orthorhombic YScGaN$_{3}$ [Imm2] by WC → harmonic average of the effective mass of holes over crystal directions 0.504 m₀
monoclinic Ta$_{7}$NbC$_{8}$ [C2/m], under biaxial strain of +2% in the (001) plane by DFT-PBEsol → calculated energy gap 0.00 eV
rutile GeO$_{2}$ [P4$_{2}$/mnm], under biaxial strain of +0.75% in the (001) plane by rigid-ion Morse (force field) → volume 9.5 Å3/atom; vs experiment: unstrained GeO2 (P42/mnm): volume 9.20 Å³/atom (diffraction)
orthorhombic W$_{6}$Ag [Fmmm], under biaxial strain of -0.8% in the (100) plane by PET-OMAD-S (machine-learned potential) → volume 15.7 Å3/atom
rhombohedral C$_{3}$Si$_{2}$ [R3m] by MACE-MPA-0 (machine-learned potential) (remark: without LO-TO splitting) → highest Γ-point phonon frequency 947 1/cm
tetragonal Co$_{4}$AgCu$_{3}$ [I4/mmm], +2.4% uniaxial deformation along [001] by revPBE → magnetization M 0.88 Bohr magnetons per atom
monoclinic InGa$_{2}$Al$_{3}$N$_{6}$ [Cm], under biaxial strain of +2.4% in the (010) plane by HSE06@PBE → calculated energy gap 2.72 eV
trigonal Fe$_{5}$Pt [P$\bar{3}$m1] by DFT-PBEsol → mean density of states in a window of roughly ±0.2 eV centred on E$_{F}$ 0.975 states/eV per atom, DOS spin polarization near E$_{F}$ -61.77 %, maximum atom-resolved spin moment 2.815 μB
tetragonal GaAlSb$_{2}$ [P$\bar{4}$m2] by PBE+D3 → calculated energy gap 0.45 eV
trigonal Ga$_{8}$Se$_{7}$S [P3m1] by PBE+D3(BJ) → harmonic average of the effective mass of holes over crystal directions 0.230 m₀
monoclinic Sn$_{4}$Ge$_{3}$Si$_{5}$ [Cm], under biaxial strain of -1% in the (010) plane by PET-OMAD-S (machine-learned potential) → strain energy E$_{s}$ 1.724 meV atom⁻¹, half-trace of the in-plane stress tensor (compression negative) -1.037 GPa
WCoAs [P4/nmm] by PET-OMat-S (machine-learned potential) → stiffness matrix element C11 207.6 GPa, stiffness matrix element C12 252.2 GPa, stiffness matrix element C13 156.4 GPa, stiffness matrix element C33 353.8 GPa, stiffness matrix element C44 72.44 GPa